Computed values

crystal & symmetry & case & functional & remark & result & measured \\
\hline
Yb$_{3}$Ag$_{2}$HgGe$_{3}$ & Imm2 & - & HSE06 & - & calculated bandgap 0.00 eV & - \\
MgCoC$_{4}$N$_{4}$Se$_{4}$ & I$\bar{4}$ & - & MACE-MPA-0 (machine-learned potential) & without LO-TO splitting & ω$_{max}$(Γ) 2136 cm^-1 & - \\
La2PdHgSb2O2 & P-4m2 & - & r²SCAN & - & calculated density 8.048 g cm⁻³; average nearest-neighbor distance 2.607 Å; a-axis lattice constant 4.178 Å; c lattice constant 10.17 Å; average Hg-site bond length (8 nearest neighbors) 2.886 Å & - \\
AlCoSe3 & Cmc21 & - & PET-OMat-S (machine-learned potential) & - & Hill shear modulus 33.27 GPa; Hill-averaged Young's modulus 85.30 GPa; ν$_{VRH}$ 0.282; aggregate compressional wave velocity V$_{P}$ 4.393 km/s; polycrystalline transverse sound velocity 2.421 km/s; Debye temperature (elastic) 301.6 K & - \\
Li$_{3}$TaO$_{4}$ & Pmn2$_{1}$ & - & HSE06 & - & calculated bandgap 7.03 eV & Li3TaO4 (alloy, Fm-3m): band gap 4.65 eV \\
Ni3Nb2S8 & P-3m1 & - & r2SCAN+rVV10 & not the ground state & net spin moment 0.46 μ_B/atom & - \\
Ba$_{3}$SrNb$_{2}$O$_{9}$ & P$\bar{3}$m1 & +2.25% shear strain between [0001] and [11-20] & r²SCAN & doubtful & effective mass of electrons 0.88 m_e & - \\
NaBaP & F-43m & - & WC & - & effective mass of electrons 0.23 m_e & - \\
Nb$_{3}$Al$_{2}$Mo$_{4}$ & P$\bar{3}$m1 & -4.5% uniaxial strain along [1-100], other dimensions held & HSE06 & - & calculated bandgap 0.00 eV & - \\
Ba$_{2}$ReNiO$_{6}$ & Fm$\bar{3}$m & on the lattice of Ba2UNiO6 & HSE06 & - & calculated bandgap 0.00 eV & - \\
GeZrTi$_{2}$O$_{8}$ & P422 & - & r²SCAN & - & calculated density 5.397 g cm⁻³; average nearest-neighbor distance 1.922 Å; a-axis lattice constant 4.967 Å; c lattice constant 4.835 Å; average Ge-site bond length (8 nearest neighbors) 2.095 Å & - \\
MgIr2Ga2 & P4/mbm & - & r²SCAN & - & formation energy from the elements -0.54 eV per atom & - \\